Simulation summary

crystal	symmetry	system	expt.	functional	remark	result
Y₂Si₃	Fdd2	in the Sc₂Si₃ lattice	-	rSCAN	-	D(E) averaged from about 0.2 eV below to about 0.2 eV above EF 0.321 states/eV per atom
Pt2NiAl3	R3m	+1% biaxial strain in the (11-20) plane, other dimensions held	-	mBEEF	-	D(E) averaged from about 0.2 eV below to about 0.2 eV above EF 0.465 states/eV per atom
Lu₃RhNi₂	P4/mmm	-	-	SevenNet-l3i5 (machine-learned potential)	-	bulk elastic modulus 101 GPa
CaCdOS	P63mc	-	-	HSE06	-	ΔEf -1.78 eV per atom
Ti₃Ta	Cmcm	-	-	PBEsol	-	resistivity ρ at 300 K 68.0 μΩ·cm
ZrVBr₆	P3̄1m	at 4.5 gigapascals	-	HISS	-	calculated E_gap 2.85 eV
Ba₃SrZn₂P₂Sb₂	Pm	in the Ba₃SrZn₂As₂Sb₂ lattice	-	r2SCAN	-	mean nearest-neighbour (NN) spacing 2.698 Å; d_avg (P site to first-shell neighbours) 2.279 Å
In₂S₂Te	Immm	-	-	r2SCAN	-	crystallographic density Dx 5.111 g/cm³; mean nearest-neighbour (NN) spacing 2.662 Å; a-axis length 3.919 Å; cell length b 5.394 Å; c-axis lattice parameter 12.95 Å; average In-site bond length (6 nearest neighbors) 2.756 Å
PtPd₂	Cmcm	-4.5% [001] uniaxial strain	-	LDA (VWN)	-	calculated E_gap 0.00 eV
GaAl2P3	Cmc21	-	-	r²SCAN+D3(BJ)-ATM	-	calculated E_gap 2.07 eV
NaY₂AgSe₄	P2/m	at 2 gigapascals	-	r2SCAN	without LO-TO splitting	highest optical phonon frequency at Γ 226 cm-1
BaNi₃O₄	Cmmm	-	-	MACE-MPA-0 (machine-learned potential)	doubtful: it relaxed to a cell whose proportions differ from the given one's by over 8%	bulk elastic modulus 68 GPa
perovskite magnesium metagermanate	Pnma	-	MgGeO3 (Pbca): optical gap = 5.68 eV (polycrystal, 295 K, diffuse reflectance)	r²SCAN0+SOC	-	calculated E_gap 6.63 eV
YHf2Rh3	P4/mmm	-	-	PBEsol	-	D(E) averaged from about 0.2 eV below to about 0.2 eV above EF 0.794 states/eV per atom
6H-zinc sulphide	P6₃mc	at 1.5 gigapascals	ZnS (F-43m) at ambient pressure: refractive index = 2.1934 (polycrystal, at 10500 nm, 295 K); ZnS (wurtzite, P63mc) at ambient pressure: size of the birefringence = 0.02; ZnS (zincblende, F-43m) at ambient pressure: electronic permittivity = 5.35	r2SCAN	-	frequency of the lowest Γ-point optical mode (negative values denote imaginary frequencies) 42.69 cm-1; ⟨ε∞⟩ 5.424; polarization-averaged long-wavelength refractive index 2.329; birefringence (ne − no) 0.009
MgZn₂SeTe₂	P3m1	-	-	HSE06	-	calculated E_gap 1.55 eV
Cs₂RbTlPd₂S₄	Cm	-	-	r2SCAN	-	frequency of the lowest Γ-point optical mode (negative values denote imaginary frequencies) 34.08 cm-1; ⟨ε∞⟩ 6.226; polarization-averaged long-wavelength refractive index 2.495
BeMgCd₂Te₂Se₂	Cmm2	-	-	HSE06	-	calculated E_gap 1.96 eV
TiWCu	P4/nmm	-	-	EAM (force field)	without LO-TO splitting	highest optical phonon frequency at Γ 261 cm-1
Sr2SnPbSi	Pm	-	-	r2SCAN	-	crystallographic density Dx 5.626 g/cm³; mean nearest-neighbour (NN) spacing 2.968 Å; a-axis length 4.192 Å; cell length b 4.747 Å; c-axis lattice parameter 8.110 Å; angle β between the conventional lattice vectors a and c 104.6 deg
Zn4SeSPo2	I-4	+3% uniaxial strain along [110]	-	PBEsol	-	frequency of the lowest Γ-point optical mode (negative values denote imaginary frequencies) 49.30 cm-1
MgTiPtIr	F4̄3m	-	-	r2SCAN	-	crystallographic density Dx 12.63 g/cm³; mean nearest-neighbour (NN) spacing 2.697 Å; a-axis length 6.229 Å; average Ir-site bond length (8 nearest neighbors) 2.697 Å
La₂NdYPd₄	Cm	-	-	PET-OMat-S (machine-learned potential)	-	Debye temperature from elastic constants 173.3 K
Cd₃SSe₂	P31m	-	-	Stillinger-Weber (force field)	-	volume per atom 26.7 Å³ per atom
Sc3CuAl3Si2	P-62m	-	-	r2SCAN	-	volume per atom 16.7 Å³ per atom
AgPbP	R3m	-	-	PBEsol	-	ΔEf 0.33 eV per atom
D019 trititanium aluminide	-	-	C44 = 62.4 GPa, Poisson's ratio = 0.31 (polycrystal, 298 K), Debye temperature = 495 K (polycrystal, calorimetric, specific heat)	r2SCAN	-	elastic modulus C44 66.09 GPa; Hill-averaged Poisson ratio 0.279; polycrystalline longitudinal sound velocity 6.937 km/s; polycrystalline transverse sound velocity 3.843 km/s; Debye temperature from elastic constants 500.1 K
rhombohedral yttrium oxychloride	-	-	a = 3.776, c = 27.95 Å (trigonal, YOF type, single crystal)	HSE06+D3	-	a-axis length 3.778 Å; c-axis lattice parameter 28.33 Å; crystallographic density Dx 3.992 g/cm³; mean nearest-neighbour (NN) spacing 2.430 Å
Ca2AgAu	Amm2	-	-	HSEsol+SOC	-	D(E) averaged from about 0.2 eV below to about 0.2 eV above EF 0.477 states/eV per atom; mean magnitude of the group velocity on the Fermi surface 5.916 10⁵ m/s
LuBiO₃	R3̄	at 2 gigapascals	-	r²SCANh	-	calculated E_gap 3.62 eV
YHBr₂	P6₃/mmc	-	-	HSE06+D3	without LO-TO splitting	highest optical phonon frequency at Γ 1131 cm-1
K₃F₂Br	Immm	+3% [100] uniaxial strain	-	PBEsol	-	frequency of the lowest Γ-point optical mode (negative values denote imaginary frequencies) 45.76 cm-1; ⟨ε∞⟩ 2.253; polarization-averaged long-wavelength refractive index 1.501